Simulation summary

vdW-DF3-opt2 run on Tl2O in R-3m finished: lattice parameter a = 3.554 Å, unit-cell edge length c = 38.276 Å; vs measured: a = 3.516, c = 37.84 Å (diffraction)
rev-vdW-DF2 run on MnAl2O4 spinel in Fd-3m finished: elastic stiffness constant C33 = 262 GPa, elastic stiffness constant C44 = 92.3 GPa, elastic stiffness constant C66 = 92.3 GPa; vs measured: C44 = 124.9 GPa (single crystal, Brillouin scattering)
PBE+D3 run on B2 CsI finished: static dielectric constant ε0 = 8; vs measured: static permittivity = 6.59
HSE06 run on half-Heusler HfPdSn finished: formation enthalpy = -0.9 eV/atom